| compound | symmetry | case | functional | remark | result | observed |
|---|---|---|---|---|---|---|
| As1 Ba3 H3 Mg3 Sb2 | R3 | - | HSE | without LO-TO splitting | highest optical phonon frequency at Γ 1024 cm^-1 | - |
| Pb3Hg3Se5Te | P3m1 | - | r²SCAN | - | density ρ 6.815 g cm⁻³; average nearest-neighbor distance 2.783 Å; a 4.448 Å; unit cell dimension c 24.83 Å; Pb-site bond length averaged over the 4 nearest neighbours 3.003 Å | - |
| Ba5 P2 Sb2 | Cc | - | HSE | doubtful: it includes the strain energy of another functional's geometry | formation energy referenced to the Cmce phases of Ba5P4 and Ba5Sb4 32.60 meV per atom | - |
| ZrPd2 intermetallic | I4/mmm | - | r²SCAN | without LO-TO splitting | highest optical phonon frequency at Γ 179 cm^-1 | - |
| lithium barium selenide (Li2BaSe2) | I4/mmm | - | GGA-PBEsol | - | elastic constant C13 24.66 GPa; elastic constant C33 70.82 GPa; elastic constant C44 21.69 GPa; VRH Poisson's ratio 0.248; longitudinal acoustic velocity (polycrystalline average) 4.021 km s⁻¹; transverse sound velocity vt of the polycrystalline aggregate 2.327 km s⁻¹ | - |
| IrGe | P213 | - | HISS | - | electronic density of states near the Fermi level (within about 0.2 eV) 0.096 states/eV per atom; VRH shear modulus G 66.95 GPa; Young's modulus (Voigt–Reuss–Hill average) 184.7 GPa; elastic constant C11 347.7 GPa; elastic constant C12 209.2 GPa; elastic constant C44 65.47 GPa | - |
| Pd3In intermetallic | Pmmn | - | HSE | - | electronic density of states near the Fermi level (within about 0.2 eV) 0.274 states/eV per atom; VRH shear modulus G 39.14 GPa; Young's modulus (Voigt–Reuss–Hill average) 108.2 GPa; VRH Poisson's ratio 0.382; longitudinal acoustic velocity (polycrystalline average) 4.275 km s⁻¹; transverse sound velocity vt of the polycrystalline aggregate 1.866 km s⁻¹ | - |
| silver thallium selenide (AgTlSe2) | R-3m | - | HISS | - | calculated Eg 0.00 eV | AgTlSe2 (phase not stated): band gap 0.7 eV |
| Se2 Ta1 Te2 W1 | P3m1 | - | HSE | doubtful: it includes the strain energy of another functional's geometry | E_f -0.49 eV/atom | - |
| NiAu | P4/nmm | at 6 GPa | GGA-PBEsol | - | atomic volume 13.3 Å^3/atom | - |
| hexagonal-diamond Ge | P63/mmc | - | GFN1-xTB (tight binding) | - | atomic volume 24.4 Å^3/atom | Ge (Fd-3m): volume 22.64 Å³/atom (298 K, diffraction) |
| Mg3BN3 | P4/mmm | -1% biaxial strain in the (001) plane | GGA-PBEsol | - | atomic volume 10.5 Å^3/atom | unstrained Mg3BN3 (P63/mmc): volume 12.46 Å³/atom (diffraction) |
| ZrAgGa intermetallic | P-6m2 | - | HSE | doubtful: it includes the strain energy of another functional's geometry | E_f -0.36 eV/atom | - |
| hafnium zirconium sulfide (HfZr2S6) | C2/m | - | AM05 | - | average electron effective mass 0.57 m₀ | - |
| antimony(III) bromide | P-1 | P = 1 GPa | rVV10 | - | calculated lowest direct band-gap energy E_dir 1.953 eV | - |
| Br3 I5 V4 | Cm | - | BEEF-vdW | not the ground state | highest spin magnetic moment among all atomic sites 2.710 μ_B; formation energy referenced to the P-3m1 phases of VI2 and VBr2 10.42 meV per atom | - |
| Cd2 Pb4 S3 Se3 | C2/m | +2.25% [010] uniaxial strain | HSE | - | calculated Eg 0.91 eV | - |
| aluminum orthoarsenate | F-43m | - | B1WC | without LO-TO splitting | highest optical phonon frequency at Γ 1124 cm^-1 | - |
| TiO2(B) | C2/m | - | HSE06+BSE | - | binding energy of the first direct exciton 0.555 eV; E_opt (first bright exciton) 3.977 eV; refractive index at 589 nm including excitonic effects 2.486 | TiO2 (phase not stated): refractive index 2.9 (at 488 nm, 298 K); TiO2 (rutile, P42/mnm): exciton binding energy 4 meV |
| BaZn2AlSi | Fmm2 | - | r²SCAN | - | electronic density of states near the Fermi level (within about 0.4 eV) 0.313 states/eV per atom; frequency of the highest optical mode at Γ in the computed cell 315.5 cm^-1 | - |
| Pb5SSe3Te | R3m | - | PET-OMAD-S (machine-learned potential) | - | elastic constant C44 42.02 GPa; VRH Poisson's ratio 0.296; longitudinal acoustic velocity (polycrystalline average) 3.061 km s⁻¹; transverse sound velocity vt of the polycrystalline aggregate 1.648 km s⁻¹; Debye temperature (elastic) 178.7 K | - |
| magnesium cadmium oxide (MgCdO2) | R3m | - | vdW-DF3-opt2 | - | average electron effective mass 0.19 m₀ | - |
| LaPt2Si2 | I4/mmm | - | r²SCAN | - | atomic volume 18.4 Å^3/atom | - |
| YCu2Al3 intermetallic | P6/mmm | - | PET-OMAD-S (machine-learned potential) | - | atomic volume 16.2 Å^3/atom | - |